DFT results

Compound; Space group; System; Method; Remark; Result; expt.
PdPtSe2S2; P21/c, No. 14; -; HSE06@PBE; -; "calculated max. energy gap near E_F 0.979 eV; calculated E_LUMO − E_HOMO 0.979 eV"; -
rutile CoF2; -; Co-site In, 1 in 8; PBEsol; doubtful: the moment doesn't fit the electron count, so bands are partly filled on this k-mesh; "net μ_spin per cell 2.707 μB; largest local spin magnetic moment μ_spin 2.493 μB"; -
antifluorite Be2B; Fm-3m, No. 225; (111) face, 7.9 Å film; PBE; -; mean density of states in a window of roughly ±0.2 eV centred on E_F 0.169 states/eV per atom; -
Al2NP; P3m1; (11-20) surface, 6.9 Å film; LAK; -; ionisation energy 5.58 eV; -
ordered CsPbBr1.5Cl1.5; Fmmm, No. 69; -; PBE+D3(BJ); -; electron effective mass m* 0.23 m₀; -
WSiC2; R3m, No. 160; (11-20) face, 6.2 Å film; PBEsol; -; "mean nearest-neighbour distance 1.876 Å; film thickness measured between the outermost atomic centers 4.885 Å; smallest interatomic separation 1.798 Å"; -
tetradymite-type Sb2SeTe2; -; 2D sheet, 2 layers; r2SCAN+D3(BJ); -; calculated E_g (direct) 0.548 eV; bulk Sb2SeTe2 (R-3m): band gap 0.34 eV (296 K, optical transmission)
CoFeB2; Pmc21, No. 26; (010) face, 3.9 Å film; PBEsol; -; "mean nearest-neighbour distance 1.859 Å; film thickness measured between the outermost atomic centers 2.777 Å; smallest interatomic separation 1.687 Å"; -
PbCs2GeI6; Pmc21, No. 26; -; PBE; -; electron effective mass m* 0.61 m₀; -
ordered Hf0.5Zr0.5O2; -; thin film exposing the (001) face, about 8 Å thick ({101} on the underlying tetragonal axes), with Se for the outermost O; PBEsol; -; ionisation energy 6.46 eV; -
θ-Al2O3; C2/m, No. 12; -; PBE; -; "calculated max. energy gap near E_F 4.458 eV; calculated E_LUMO − E_HOMO 4.458 eV"; band gap 7.4 eV (θ)
diamond cubic Si; Fd-3m; P substituting for Si, 1.85% P; PBEsol; -; "a 5.433 Å; ⟨d⟩ from the doped site to its 4 NNs 2.353 Å; relative change in volume per atom -0.419 %"; -
Ni2CoFe; Pmmm, No. 47; -; PW91; -; net spin moment 1.42 μ_B/atom; -
In2Ag3Ni; Pm, No. 6; -; r²SCAN; -; mean density of states in a window of roughly ±0.4 eV centred on E_F 0.383 states/eV per atom; -
cubic ZrBaO3; Pm-3m, No. 221; -; PET-OMAD-S (machine-learned potential); -; K_0 153 GPa; -
Al5GaAs5P; Pm, No. 6; -; PET-OMAD-S (machine-learned potential); -; K_0 69 GPa; -
WTiO4; I-4m2; (100) surface, 7.8 Å film; PBEsol; -; workfunction 3.90 eV; -
ordered In0.5Al0.5ScO3; R3, No. 146; -; SevenNet-0 (machine-learned potential); -; volume 11.4 Å3/atom; -
NiCoGeSi; P21/m, No. 11; -; PBEsol; -; E_f -0.49 eV atom⁻¹; -
InCl; Cmcm, No. 63; -; HSE06@PBE; -; calculated VBM–CBM gap 1.64 eV; -
Ni6CoPt; P4/mmm, No. 123; -; revPBE; -; net spin moment 0.80 μ_B/atom; -
Mg2GeO4; P-3m1, No. 164; O-site P (site 1 of 2), 1 in 16; PBE; -; "net μ_spin per cell 0.998 μB; largest local spin magnetic moment μ_spin 0.301 μB"; -
GaSc2N3; I4/mmm, No. 139; (001) face, 13.2 Å film; BLYP; -; calculated E_g (direct) 0.320 eV; -
ordered Hf0.75Zr0.25N; R-3m, No. 166; -; PET-OMat-S (machine-learned potential); -; K_0 248 GPa; -
BiIn5; R-3m, No. 166; -; PBE; -; "a 5.199 Å; c-axis lattice parameter 25.43 Å"; -
Pt3TaS8; -; 2D sheet; PET-OMAD-S (machine-learned potential); doubtful: the cell and its end members may not have kept one structure; mixing energy relative to isostructural TaS2 and PtS2 sheets 81.74 meV per atom; -
CsCl-type LaZn; Pm-3m; Al substituting for Zn, 1 in 16; PBEsol; -; mean density of states in a window of roughly ±0.4 eV centred on E_F 0.912 states/eV per atom; -
CsI; Fm-3m, No. 225; -; PBE; -; calculated E_g (direct) 3.856 eV; CsI (Pm-3m): band gap 6.4 eV
Ni2B; I4/mcm, No. 140; (101) face, 6.4 Å film; r²SCAN; -; surface energy σ 2.50 J/m²; -
rock-salt LaSe; Fm-3m; (110) surface, 8.5 Å film; r2SCAN+D3(BJ); -; workfunction 2.31 eV; -
TaNbC2; P4/mmm; -; r2SCAN+D3(BJ); -; softest optical mode frequency at q = 0 (negative if unstable) 184.3 cm^-1; -
GaAu2Li4As; R3m, No. 160; -; PBE; -; mean density of states in a window of roughly ±0.4 eV centred on E_F 0.233 states/eV per atom; -